InGaSSe in Pmn2₁ (-1% biaxial strain in the (001) plane) was studied in r²SCAN, where its mean atomic volume equals 24.0 Å³ per atom. Cu₄AgAl₅ intermetallic in P4/mmm (+2.4% uniaxial strain along [110]) was studied in PBEsol, where its mean atomic volume equals 13.7 Å³ per atom. Sr2ScTaO6 in P4/mmm was studied in r²SCAN, where its mean atomic volume equals 13.4 Å³ per atom. Within CHGNet 0.3.0 (machine-learned potential), Pb₄Hg₂Se₃Te₃ in Cm (at 1.5 GPa) is found to have a mean atomic volume of 31.0 Å³ per atom. Within SevenNet-0 (machine-learned potential), GaAl₄B₃P₈ in Cm is found to have a mean atomic volume of 17.2 Å³ per atom. fcc Ni (-1.5% uniaxial strain along [111]) was studied in vdW-DF-cx, where its mean atomic volume equals 10.4 Å³ per atom. In experiments on unstrained Ni (Fm-3m), the volume is 10.94 Å³/atom (diffraction). PICl₆ in P-42₁m (at 8 GPa) was studied in r2SCAN+D3(BJ), where its mean atomic volume equals 22.5 Å³ per atom. Within r²SCAN, BaSrLaTaO₆ in Cm (-1.5% uniaxial strain along [001]) is found to have a mean atomic volume of 15.6 Å³ per atom. Within r²SCAN, ScPt₆Ag intermetallic in P4/mmm is found to have a mean atomic volume of 15.7 Å³ per atom. Within OFR2, ScTiPd₆ intermetallic in P4/mmm (+1% biaxial strain in the (001) plane) is found to have a mean atomic volume of 15.1 Å³ per atom. Within PBEsol, LiTmNiSn intermetallic in F-43m is found to have a mean atomic volume of 16.9 Å³ per atom. Within MS0, AgBGeS₄ in I-4 is found to have a mean atomic volume of 20.0 Å³ per atom. Mn₅CoNi intermetallic in R3m (+1% biaxial strain in the (0001) plane) was studied in PBEsol, where its mean atomic volume equals 10.4 Å³ per atom. 2H-BaNiO3 in P63/mmc (+1% biaxial strain in the (11-20) plane) was studied in PET-OMAD-S+D3(BJ) (machine-learned potential), where its mean atomic volume equals 12.8 Å³ per atom. Measurements on unstrained BaNiO3 (P63/mmc) find a volume of 13.20 Å³/atom (diffraction). powellite (CaMoO₄) was studied in vdW-DF3-opt1, where its mean atomic volume equals 12.7 Å³ per atom. Measurements on it find a volume of 12.99 Å³/atom (298 K, diffraction). CrCu₂ZnN (chromium copper zinc nitride) in P4/mmm (-1.5% biaxial strain in the (001) plane) was studied in MACE-MPA-0 (machine-learned potential), where its mean atomic volume equals 11.5 Å³ per atom.